hybrid DFT (HSE06) run on Co (cobalt metal) [R-3m, no. 166] (remark: doubtful: the run may have ended in a false, metastable or unconverged electronic or spin state) finished: density of electronic states g(E) within roughly 0.2 eV on either side of the Fermi level = 0.347 states/eV per atom, DOS spin polarization near EF = -34.57 %, max. atomic spin moment ms = 2.177 μ_B; vs measured: Co (phase not stated): ordered moment = 1.71 μB (for Co, net of 3d and 4s parts, neutron diffraction)
hybrid DFT (HSE06) run on Ca2Au [I4/mmm, no. 139] (remark: doubtful) finished: density of electronic states g(E) within roughly 0.2 eV on either side of the Fermi level = 0.596 states/eV per atom, average Fermi velocity = 5.973 10⁵ m/s
MS0 run on AgInTe2 (silver indium ditelluride) [R3m, no. 160] finished: volume = 33 Å^3/atom; vs measured: AgInTe2 (I-42d): volume = 33.02 Å³/atom (diffraction)
vdW-DF2 run on CdSnSe2 [P4/mmm] (remark: without LO-TO splitting) finished: highest optical phonon frequency at Γ = 105 cm⁻¹
DFT (PBEsol) run on NaSrSb [F-43m, no. 216] (remark: doubtful) finished: hole conductivity effective mass (directional harmonic mean) = 3.444 m_e
HSE12s run on YMnAl2 [Cmcm, no. 63] finished: net magnetic moment μ = 1.0 μB/atom
HISS run on Nd2PtCu [Amm2] finished: calculated Eg = 0.0 eV
PET-MAD-S 1.6 (machine-learned potential) run on Sc6As2PSe3 [C2/m] finished: volume = 20 Å^3/atom
r²SCAN0 run on BaPb2F6 [Immm, no. 71], at 10 GPa finished: calculated Eg = 6.6 eV
DFT (PBEsol) run on ordered Cd0.875Zn0.125Te [P3m1, no. 156] finished: hole conductivity effective mass (directional harmonic mean) = 0.175 m_e, isotropic shear modulus μ (Hill approximation) = 14.34 GPa, aggregate Young's modulus Y (VRH) = 38.61 GPa, c11 = 61.24 GPa, c12 = 33.80 GPa
CHGNet 0.3.0 (machine-learned potential) run on NbPt2 [Immm, no. 71], [010] axis strained uniaxially by +2% (remark: without LO-TO splitting) finished: highest optical phonon frequency at Γ = 110 cm⁻¹
PET-MAD-S 1.6 (machine-learned potential) run on PbMg4SeTe4 [I4/mmm, no. 139], at 2 GPa finished: volume = 26 Å^3/atom
DFT (r2SCAN) run on Zr2CrN [R-3m, no. 166] (remark: without LO-TO splitting) finished: highest optical phonon frequency at Γ = 490 cm⁻¹
MACE-MPA-0 (machine-learned potential) run on Ba5Bi2OSe [P4/mmm] finished: ΔEf = -1.5 eV atom⁻¹
vdW-DF-cx run on ilmenite MnIrO3 (remark: not the ground state) finished: density of electronic states g(E) within roughly 0.2 eV on either side of the Fermi level = 0.830 states/eV per atom, max. atomic spin moment ms = 3.843 μ_B
optPBE-vdW run on Hf2TiS3Se3 [P3m1, no. 156] (remark: doubtful: the gap is so narrow that the bands may be inverted) finished: effective mass of electrons = 1.02 m_e